| Crystal | Symmetry | Case | experiment | Method | Remark | Result |
|---|---|---|---|---|---|---|
| C6H6N2OS2 | P21 | - | - | SevenNet-0+D3(BJ) (machine-learned potential) | doubtful: it relaxed to a cell whose proportions differ from the given one's by over 8% | lowest optical phonon at the zone centre (negative if imaginary) 56.68 cm⁻¹ |
| FeCoPd4Ni5 | Cm | (001) plane strained biaxially by -3% | - | hybrid DFT (HSE06) | - | net moment 0.98 μB/atom |
| Na3Ba3Sb2Bi | P-62m | at 3 GPa | - | hybrid DFT (HSE06) | - | computed smallest direct gap 1.218 eV; hole mass (harmonic mean over directions) 0.253 m_e |
| Sr2ZrTiN4 | P4mm | - | - | PET-MAD-S 1.6 (machine-learned potential) | - | energy of formation -1.62 eV/atom |
| cinnabar (mercury sulfide) | P3_221 | under 0.5 GPa pressure | HgS (P3221) at ambient pressure: volume = 23.55 Å³/atom (diffraction) | optPBE-vdW | - | volume 25.6 Å³/atom |
| Mo3Rh | Pm-3n | - | - | DFT (LDA) | - | density of states within about 0.2 eV of the Fermi level 1.291 states/eV per atom |
| MnCo5Ga4 | P4/mmm | - | - | optB86b-vdW | doubtful: it includes the strain energy of another functional's geometry | energy of formation -0.25 eV/atom |
| Ca4Au2S | P2_1/m | - | - | v2-sregTM | - | computed band gap 0.00 eV |
| Ba3Au4In2 | C2/m | - | - | PET-OMAD-S (machine-learned potential) | - | energy of formation -0.60 eV/atom |
| NbCrB2 | Amm2 | - | - | MACE-MPA-0 (machine-learned potential) | - | volume 10.1 Å³/atom |
| Cs3RbIr2Cl2Br10 | Pmm2 | at 8 GPa | - | DFT (LDA) | - | density of states within about 0.4 eV of the Fermi level 0.664 states/eV per atom |
| dizirconium carbide | P-3m1 | - | - | DFT (r2SCAN) | - | density of states within about 0.2 eV of the Fermi level 0.608 states/eV per atom; mean Fermi velocity 3.266 10⁵ m/s; shear modulus (Hill average) 53.62 GPa; Young's modulus (Hill average) 140.7 GPa; elastic constant C11 302.2 GPa; elastic constant C12 62.04 GPa |
| Pt3Pb3Se5Te | P3m1 | - | - | DFT (r2SCAN) | - | energy of formation -0.28 eV/atom |
| stannite copper zinc germanium selenide | I-42m | under biaxial strain of +2.25% in the (110) plane, other dimensions fixed | unstrained Cu2ZnGeSe4 (tetragonal): band gap = 1.63 eV | hybrid DFT (HSE06) | - | computed band gap 0.72 eV |
| Pt3Rh2Al | Cmmm | at the lattice parameters of Pt3Cu2Al | - | vdW-DF-cx | - | density of states within about 0.4 eV of the Fermi level 1.142 states/eV per atom |
| Pu3Al | P4mm | +3.6% biaxial strain in the (001) plane | - | DFT-PBEsol | - | density of states within about 0.4 eV of the Fermi level 2.638 states/eV per atom; largest spin moment on one atom 3.726 μB; energy relative to the unstrained cell 13.87 meV/atom; mean in-plane stress, positive in tension 2.797 GPa |
| MgAu2SiS4 | I-42m | - | - | PBEsol+U | - | computed band gap 0.51 eV |
| Sn2HfF8 | C2/m | (001) plane strained biaxially by +0.75% | - | evGW0@r2SCAN | - | computed band gap 6.78 eV |
| AlB2-type tungsten diboride | - | - | - | WC | - | density of states within about 0.4 eV of the Fermi level 0.438 states/eV per atom |
| La3Hg3Bi4 | I-43d | - | - | EV93 | - | density of states within about 0.4 eV of the Fermi level 0.608 states/eV per atom |
| carbon ditelluride | P4_2/mnm | under 2 GPa pressure | - | MN12-SX | - | computed band gap 0.67 eV |
| K2H4CoS2O10 | P-1 | - | - | DFT-PBEsol | - | onset of strong absorption (10 per μm) 6.277 eV; reflectance at 589 nm 7.258 %; refractive index at 589 nm 1.738; extinction coefficient at 589 nm 0.006; refractive index at 193 nm 1.858; extinction coefficient at 193 nm 0.169 |
| Mn2IrCo2CuAl2 | Fmm2 | - | - | vdW-DF2 | - | density of states within about 0.4 eV of the Fermi level 0.563 states/eV per atom; spin polarisation near the Fermi level 21.94 %; largest spin moment on one atom 2.920 μB |
| MnNbZn6 | P4/mmm | - | - | DFT-PBEsol | - | density of states within about 0.2 eV of the Fermi level 0.380 states/eV per atom; spin polarisation near the Fermi level -18.50 %; shear modulus (Hill average) 72.60 GPa; Young's modulus (Hill average) 182.9 GPa; elastic constant C11 203.1 GPa; elastic constant C12 72.67 GPa |
| Zn7PbSe7Te | P3m1 | - | - | DFT-PBEsol | doubtful: the gap is so narrow that the bands may be inverted | mean electron mass 0.83 m_e |
| Y9Al3SO2 | P-3m1 | - | - | DFT-PBEsol | - | energy of formation -1.24 eV/atom |
| ZrV2N | P4/nmm | - | - | DFT-PBEsol | - | bulk modulus 220 GPa |
| GaAl3B2N6 | P3m1 | under 10 GPa pressure | - | optB88-vdW | - | hole mass (harmonic mean over directions) 0.855 m_e |
| LiHgBi | Cmcm | - | - | DFT (LDA) | - | density of states within about 0.2 eV of the Fermi level 0.392 states/eV per atom |
| Ti3MoSi4 | Pmmm | (001) plane strained biaxially by -3% | - | SOGGA | - | density of states within about 0.2 eV of the Fermi level 0.572 states/eV per atom; energy relative to the unstrained cell 14.17 meV/atom; mean in-plane stress, positive in tension -5.746 GPa |
| LiAgIn2Se4 | I-4 | - | - | HISS | - | elastic Debye temperature 198.2 K |
| Ti5FeZn4 | P4/mmm | - | - | DFT (LDA) | - | density of states within about 0.2 eV of the Fermi level 0.735 states/eV per atom; shear modulus (Hill average) 37.27 GPa; Young's modulus (Hill average) 103.2 GPa; elastic constant C11 192.7 GPa; elastic constant C12 124.5 GPa; elastic constant C13 140.7 GPa |